Compound & Symmetry & Case & Method & Volume [Å^3/atom] & measured \\
\hline
B3V3N8 & No. 174 & - & PET-OMAD-S (machine-learned potential) & 9.5 & - \\
SnGe2SiO8 & No. 143 & at p = 10 GPa & rigid-ion Morse (force field) & 16.7 & - \\
SrSnCO & No. 156 & - & PBEsol & 18.6 & - \\
altaite (lead telluride) & - & - & r2SCAN & 34.9 & volume = 33.60 Å³/atom (diffraction) \\
TiMoVN3 & No. 44 & - & PBEsol & 9.2 & - \\
In3Al3N5P & No. 156 & - & PET-MAD-S 1.6 (machine-learned potential) & 14.3 & - \\
BaSc2HfO6 & No. 155 & - & r2SCAN & 13.2 & - \\
HgInGaTe4 & No. 82 & biaxially strained by +1.5% in the (001) plane & PBE & 36.4 & - \\
VMoN2 & No. 164 & biaxially strained by -1.5% in the (0001) plane & WC & 9.0 & - \\
Ni3Cu3Si2 & No. 25 & - & PET-OMat-S (machine-learned potential) & 11.3 & - \\
4H-cadmium iodide & No. 186 & - & PET-OMat-S+D3(BJ) (machine-learned potential) & 35.7 & CdI2 (P3m1): volume = 35.47 Å³/atom (diffraction) \\
C14 ZrMn2 & P63/mmc & - & PBEsol & 13.8 & - \\
indium nitride & - & - & PBE & 16.3 & volume = 15.39 Å³/atom (diffraction) \\
Zn4ZrN2As2 & No. 123 & - & MACE-MPA-0 (machine-learned potential) & 15.4 & - \\
IrPtSi2 & No. 11 & biaxially strained by +1% in the (010) plane & PBE & 15.1 & - \\
Pb3TiF10 & No. 47 & - & PET-MAD-S 1.6 (machine-learned potential) & 13.5 & - \\